Simulation summary

| Formula | Space group | Case | experimental value | Functional | Magnetic moment per atom [μB per atom] |
|---|---|---|---|---|---|
| hexagonal NiFe | P-6m2 | sheared by +1.5% between the [1-100] and [0001] axes | unstrained Fe0.5Ni0.5 (alloy, Fm-3m): saturation moment per atom 1.69 μB (experimental value quoted from Swartzendruber et al.) | TPSS | 1.57 |